Computed values

DFT (PBEsol) run on Sn₂Sr₃O₇ (Cmmm), at the lattice parameters of Ba₃Sn₂O₇ (remark: without LO-TO splitting) finished: maximum zone-center phonon frequency (no LO-TO splitting) = 695 cm^-1
hybrid DFT (HSE06) run on Cu₂Ba (P6/mmm) (remark: without LO-TO splitting) finished: maximum zone-center phonon frequency (no LO-TO splitting) = 133 cm^-1
DFT (LDA) run on Ca2SiO4 (P21/m) (remark: doubtful; without LO-TO splitting) finished: maximum zone-center phonon frequency (no LO-TO splitting) = 978 cm^-1
SOGGA run on BaSrF2 (R-3m) (remark: without LO-TO splitting) finished: maximum zone-center phonon frequency (no LO-TO splitting) = 283 cm^-1
DFT (PBEsol) run on 4H-SiC (P63mc) (remark: without LO-TO splitting) finished: maximum zone-center phonon frequency (no LO-TO splitting) = 908 cm^-1; vs lab value: SiC (3-layer polytype, F-43m): highest zone-centre phonon 795 cm⁻¹ (Raman)
DFT (r2SCAN) run on ordered ZnTe₀.₅Se₀.₅ (Cm), biaxially strained by +1.6% in the (001) plane (remark: without LO-TO splitting) finished: maximum zone-center phonon frequency (no LO-TO splitting) = 232 cm^-1
HISS run on ordered Hg₀.₅Zn₀.₅Se (I-42d), under an applied pressure of 4.5 GPa (remark: without LO-TO splitting) finished: maximum zone-center phonon frequency (no LO-TO splitting) = 250 cm^-1
DFT (r2SCAN) run on Sr₅OSe₄ (I4/mmm), under an applied pressure of 1 GPa (remark: without LO-TO splitting) finished: maximum zone-center phonon frequency (no LO-TO splitting) = 334 cm^-1
DFT (PBEsol) run on La₃Cs₃S₃Te₂Se (Cm) (remark: without LO-TO splitting) finished: maximum zone-center phonon frequency (no LO-TO splitting) = 209 cm^-1
DFT (r2SCAN) run on kesterite-type copper zinc tin selenide, under an applied pressure of 6 GPa (remark: without LO-TO splitting) finished: maximum zone-center phonon frequency (no LO-TO splitting) = 252 cm^-1; vs lab value: Cu2ZnSnSe4 (I-4) at ambient pressure: highest zone-centre phonon 236 cm⁻¹ (powder, Raman)
PET-OMat-S (machine-learned potential) run on AlTiSi (P3₂12) (remark: without LO-TO splitting) finished: maximum zone-center phonon frequency (no LO-TO splitting) = 375 cm^-1
DFT (PBEsol) run on Ge₂N₂O (I4/mmm) (remark: without LO-TO splitting) finished: maximum zone-center phonon frequency (no LO-TO splitting) = 929 cm^-1
DFT (r2SCAN) run on ordered Hg₀.₆Zn₀.₄Te (I-4m2), -2.4% uniaxial deformation along [001] (remark: without LO-TO splitting) finished: maximum zone-center phonon frequency (no LO-TO splitting) = 177 cm^-1
hybrid DFT (HSE06) run on L12 ZrAl3 (Pm-3m), on the lattice of ZrPt3 (remark: without LO-TO splitting) finished: maximum zone-center phonon frequency (no LO-TO splitting) = 362 cm^-1
DFT (PBEsol) run on SrCaNI (P63mc) (remark: without LO-TO splitting) finished: maximum zone-center phonon frequency (no LO-TO splitting) = 438 cm^-1
DFT (PBEsol) run on Pt₂Rh (P-3m1) (remark: without LO-TO splitting) finished: maximum zone-center phonon frequency (no LO-TO splitting) = 212 cm^-1
DFT (PBEsol) run on Sn₃Ni₂Cu₄Sb₃ (R32), biaxially strained by +2% in the (11-20) plane (remark: without LO-TO splitting) finished: maximum zone-center phonon frequency (no LO-TO splitting) = 227 cm^-1
MACE-MPA-0 (machine-learned potential) run on LiTiPtAl (F-43m) (remark: without LO-TO splitting) finished: maximum zone-center phonon frequency (no LO-TO splitting) = 434 cm^-1
EAM (force field) run on CuPt₂W (P4/mmm), biaxially strained by +1.5% in the (100) plane (remark: without LO-TO splitting) finished: maximum zone-center phonon frequency (no LO-TO splitting) = 193 cm^-1
DFT (r2SCAN) run on Sn4CGe3 (Amm2) (remark: without LO-TO splitting) finished: maximum zone-center phonon frequency (no LO-TO splitting) = 478 cm^-1
DFT (PBEsol) run on Cs2K2OCl2 (I4/mmm) (remark: without LO-TO splitting) finished: maximum zone-center phonon frequency (no LO-TO splitting) = 272 cm^-1
SOGGA run on K2NiF4-type ZrBa₂O₄, under an applied pressure of 12 GPa (remark: without LO-TO splitting) finished: maximum zone-center phonon frequency (no LO-TO splitting) = 631 cm^-1
hybrid DFT (HSE06) run on NbV3Ni2 (Fmm2), on the lattice of Ta3NbNi2 (remark: without LO-TO splitting) finished: maximum zone-center phonon frequency (no LO-TO splitting) = 300 cm^-1
hybrid DFT (HSE06) run on chalcopyrite ZnSnAs2 (I-42d), +1% biaxial strain in the (001) plane (remark: without LO-TO splitting) finished: maximum zone-center phonon frequency (no LO-TO splitting) = 232 cm^-1
DFT (r2SCAN) run on ordered GaP₀.₂₅As₀.₅Sb₀.₂₅ (P-4m2) (remark: without LO-TO splitting) finished: maximum zone-center phonon frequency (no LO-TO splitting) = 343 cm^-1
DFT (PBEsol) run on ordered Mg₀.₅Cd₀.₂₅Zn₀.₂₅Se (Cm), +1.6% biaxial strain in (001), no Poisson relaxation (remark: without LO-TO splitting) finished: maximum zone-center phonon frequency (no LO-TO splitting) = 281 cm^-1
DFT (PBEsol) run on InGa5P6 (P3m1) (remark: without LO-TO splitting) finished: maximum zone-center phonon frequency (no LO-TO splitting) = 384 cm^-1
HSEsol run on Gd3AlC (Pm-3m), -3.6% biaxial strain in the (001) plane (remark: without LO-TO splitting) finished: maximum zone-center phonon frequency (no LO-TO splitting) = 315 cm^-1
DFT (PBEsol) run on SnThRb₂S₄ (P2/m) (remark: without LO-TO splitting) finished: maximum zone-center phonon frequency (no LO-TO splitting) = 285 cm^-1
PET-OMat-S (machine-learned potential) run on Y6AlGaN2 (Fm-3m), +2.25% shear strain between [110] and [001] (remark: without LO-TO splitting) finished: maximum zone-center phonon frequency (no LO-TO splitting) = 427 cm^-1
DFT (r2SCAN) run on Cu₈Ag (I4/mmm), biaxially strained by +2.4% in the (001) plane (remark: without LO-TO splitting) finished: maximum zone-center phonon frequency (no LO-TO splitting) = 249 cm^-1
DFT (r2SCAN) run on Au8Al (I4/mmm) (remark: without LO-TO splitting) finished: maximum zone-center phonon frequency (no LO-TO splitting) = 170 cm^-1